Calculated properties

[HSE06 hybrid DFT] orthorhombic Ni1 Rh6 V5 [Immm, no. 71], -2% [100] uniaxial strain: electronic DOS in a window of about ±0.4 eV centered on the Fermi energy = 0.560 states/eV per atom, elastic strain energy = 3.160 meV per atom, axial stress under uniaxial loading (tensile positive) = -3.502 GPa
[PET-OMat-S (machine-learned potential)] Sc5Cu4Al [P4/mmm], +4.5% uniaxial strain along [100]: cell volume per atom = 17.8 Å^3/atom
[MACE-MPA-0 (machine-learned potential)] tetragonal Sb1 Sr1 Zr1 [I4/mmm, no. 139]: cell volume per atom = 29.4 Å^3/atom
[PBE0] Be3ZnS2Te2 [P3m1]: calculated direct gap E_g,dir = 2.400 eV
[DFT-LDA] trigonal Cd1 Ge1 Te1 [P3m1, no. 156]: electronic DOS in a window of about ±0.2 eV centered on the Fermi energy = 0.363 states/eV per atom, ⟨v_F⟩ = 7.691 10⁵ m/s
[PET-MAD-S 1.6+D3(BJ) (machine-learned potential)] monoclinic C3H9ClSi [P21/m, no. 11]: cell volume per atom = 10.7 Å^3/atom; vs measured: volume = 11.72 Å³/atom (157 K, diffraction)
[DFT-LDA] orthorhombic Ag2 Ga2 Se1 Te3 [Fmm2, no. 42] (remark: doubtful: it includes the strain energy of another functional's geometry): enthalpy of formation = -0.05 eV/atom
[HSE06+D3] orthorhombic iodine pentafluoride (IF5) [Cmc21, no. 36]: a-axis length = 6.654 Å, cell length b = 7.169 Å, length of lattice vector c = 8.543 Å, calculated density = 3.617 g/cm3, mean nearest-neighbour (NN) spacing = 1.863 Å, minimum distance from F to its nearest neighbors = 1.817 Å; vs measured: IF5 (C2/c): density = 3.678 g/cm³ (273.15 K)